DFT results

We ran AM05 on a substitutional Ag impurity at the Cd site in a sheet of CdI₂ (1-in-16 replacement) and found that its work function is 5.82 eV. We ran LDA on the (100) surface of Ni2Ge3O8 (C2/m) (9.4 Å film) and found that its calculated band gap is 0.35 eV. We ran r2SCAN on a substitutional Mn impurity at the Co site in BaGd₂CoO₅ (Immm) (1-in-4 replacement) and found that its density of states within about 0.4 eV of the Fermi level is 0.109 states/eV per atom, its spin polarisation near the Fermi level is -63.44 %, its net spin moment of the cell is 68 μB and its largest spin moment on one atom is 6.915 μB. When a substitutional Ge impurity at the In site in Ba₂Mg₄InGa₃ (P4̄m2) (1-in-4 replacement) is calculated with r2SCAN, the density of states within about 0.4 eV of the Fermi level is 0.588 states/eV per atom. We ran PBEsol on a neutral In-on-Nb antisite in NbMn₄In (F4̄3m) (24 atoms per supercell, pure elements as reference) and found that its formation energy is 2.34 eV. We ran PBEsol on a substitutional P impurity at the Cd site in cinnabar CdTe (1-in-12 replacement) and found that its lattice constant a is 4.437 Å, its lattice constant c is 10.33 Å, its mean distance from the doped site to its 4 nearest neighbours is 2.849 Å and its change in volume per atom is -3.115 %. When a substitutional Sb impurity at the Pt site in a sheet of MnPt₃O₈ (1-in-9 replacement) is calculated with LDA+U, the electron affinity is 6.59 eV. When As substituting for N in Ca2NiN2 (I4/mmm) (1 in 12) is calculated with HSE06, the calculated widest gap near the Fermi level is 1.690 eV, the calculated gap between filled and empty levels is 1.690 eV, the net spin moment of the cell is 0.000 μB and the largest spin moment on one atom is 1.338 μB. We ran HSE06 on P substituting for N (next to 3 Ti and 3 Zr) in ZrTiV2N4 (R-3m) (12.5% P) and found that its density of states within about 0.4 eV of the Fermi level is 0.353 states/eV per atom. We ran vdW-DF3-opt2 on Pb₂SiGeO₆ (Fm3̄m) (remark: doubtful: the gap is so narrow that the bands may be inverted) and found that its hole mass (harmonic mean over directions) is 0.491 m_e. When KAgReBr₃Cl₃ (P1) is calculated with MACE-MPA-0 (machine-learned potential) (remark: doubtful: it relaxed to a cell whose proportions differ from the given one's by over 8%), the volume is 33.4 Å³ per atom. We ran r2SCAN on Y2Ni3TiGe4 (C222) and found that its density of states within about 0.4 eV of the Fermi level is 0.458 states/eV per atom. When a substitutional Mn impurity at the Ti site (site 2 of 2) in Ti₂Ir₃Rh₃ (P6̄m2) (1-in-6 replacement) is calculated with PBEsol, the density of states within about 0.4 eV of the Fermi level is 0.822 states/eV per atom, the spin polarisation near the Fermi level is 1.74 %, the net spin moment of the cell is 1.537 μB and the largest spin moment on one atom is 2.175 μB. When a 2D sheet of WMo₂ReSe₈ (Pm) (number of layers: 3) is calculated with optB86b-vdW, the work function is 3.99 eV. We ran HSE06 on a neutral vacancy on the Hf sublattice (site 4 of 4) in Hf₈Al₄CN₃ (P3̄m1) (48-atom supercell) and found that its density of states within about 0.4 eV of the Fermi level is 0.274 states/eV per atom. When Ga substituting for Ge in Ba2IrPtGe (P4/nmm) (25% Ga) is calculated with SOGGA, the density of states within about 0.4 eV of the Fermi level is 0.379 states/eV per atom. When In substituting for Ti in ramsdellite TiO2 (Pnma) (1 in 8) is calculated with r²SCAN+rVV10, the net spin moment of the cell is 0.958 μB and the largest spin moment on one atom is 0.152 μB. We ran r²SCAN+SOC on TaNb₂MoAs₄ (P1) and found that its density of states within about 0.4 eV of the Fermi level is 0.381 states/eV per atom. We ran HSE06 on the (110) surface plane of VNi₂Al (P4/mmm) (5.6 Å thick film) and found that its calculated band gap is 0.00 eV. As measured, bulk VNi2Al (Heusler, Fm-3m) has a band gap of 0 eV (a metal, no gap). We ran r2SCAN on Mg₈RuRh₃Ir₂Au₂ (Pm) and found that its volume is 15.2 Å³ per atom. When the (100) surface plane of TaRuRhGa (I4̄m2) (10.3 Å thick film) is calculated with HSE06, the calculated band gap is 0.00 eV. When a substitutional Sb impurity at the Te site in InGaSTe (P6̄m2) (1-in-8 replacement) is calculated with PBEsol+D3(BJ) (remark: doubtful: the moment doesn't fit the electron count, so bands are partly filled on this k-mesh), the net spin moment of the cell is 0.746 μB and the largest spin moment on one atom is 0.129 μB. We ran evGW@r²SCAN on a substitutional I impurity at the Br site in hexagonal LaBr₃ (P6₃/m) (1-in-18 replacement) and found that its calculated widest gap near the Fermi level is 6.452 eV and its calculated gap between filled and empty levels is 6.452 eV. As measured, undoped LaBr3 (P63/m) has an optical gap of 5.4 eV (10 K, synchrotron luminescence excitation spectra). When a 2D sheet of Ge₂STe (Pmc2₁) (1-layer) is calculated with HSE06, the calculated smallest direct gap is 1.476 eV. When the (100) surface plane of CrIr (Pmma) (10.4 Å thick film) is calculated with HSE06, the work function is 4.84 eV. When the (001) surface plane of TiNb₂Ge₆ (C222) (13.5 Å thick film) is calculated with HISS, the density of states within about 0.2 eV of the Fermi level is 0.535 states/eV per atom. We ran HISS on Ti₂AlN (P6₃/mmc) and found that its density of states within about 0.4 eV of the Fermi level is 0.317 states/eV per atom. We ran HISS on Co₂Ga₂Sn (P3̄m1) and found that its density of states within about 0.4 eV of the Fermi level is 0.461 states/eV per atom. We ran SG4 on the (110) surface plane of ScZr₅Ru₄ (P4/mmm) (9.2 Å thick film) and found that its density of states within about 0.2 eV of the Fermi level is 0.925 states/eV per atom. When a 2D sheet of NbSe₂Cl₂ (P1̄) (number of layers: 2) is calculated with rev-vdW-DF2, the ionization potential is 5.37 eV. When Sb₆STe₈ (Cm) is calculated with HSE06+D3, the mean spacing of the layers is 10.23 Å. When the (110) surface plane of AuCu₃ (Pmmm) (4.3 Å thick film) is calculated with r2SCAN (remark: doubtful), the density of states within about 0.2 eV of the Fermi level is 0.388 states/eV per atom.